- Fe3CoS2Se2 in Pm, -3% [100] uniaxial strain, lateral dimensions fixed: LDA density of states N(E) averaged over approximately EF ± 0.2 eV 0.756 states/eV per atom
- perovskite-type RbNbO3 in Amm2: MACE-MPA-0 (machine-learned potential) V/N 14.6 Å^3/atom [lab value: volume = 13.63 Å³/atom (300 K, diffraction)]
- TaVC2 in P-6m2, uniaxial [0001] strain of -1%: LDA (remark: doubtful) average Fermi velocity 4.370 10⁵ m/s
- TiS2 in P42/nmc, at a pressure of 4 GPa: PBEsol V/N 16.9 Å^3/atom [lab value: TiS2 (C2/m) at ambient pressure: volume = 39.12 Å³/atom (diffraction)]
- Ag in Fm-3m: PBE density of states N(E) averaged over approximately EF ± 0.2 eV 0.273 states/eV per atom, average Fermi velocity 14.03 10⁵ m/s, Hill shear modulus 28.93 GPa, Young's modulus E in the Hill approximation 78.64 GPa, stiffness matrix element C11 113.9 GPa, stiffness matrix element C12 82.71 GPa [lab value: shear modulus = 30.3 GPa (293 K, isotropic aggregate), Young's modulus = 79 GPa (fcc), C11 = 124 GPa (single crystal, 300 K), C12 = 93.4 GPa (A1, single crystal, 298 K, adiabatic)]
- CsPbCl3 in R3m, +1% biaxial strain in the (0001) plane, other dimensions held: PBEsol computed bandgap energy 1.89 eV
- In7BP6As2 in Pm: MACE-MPA-0+D3(BJ) (machine-learned potential) Hill shear modulus 25.89 GPa, Young's modulus E in the Hill approximation 69.26 GPa
- AlTaO4 in P-4m2: WC (remark: doubtful: it includes the strain energy of another functional's geometry) formation energy -2.87 eV atom⁻¹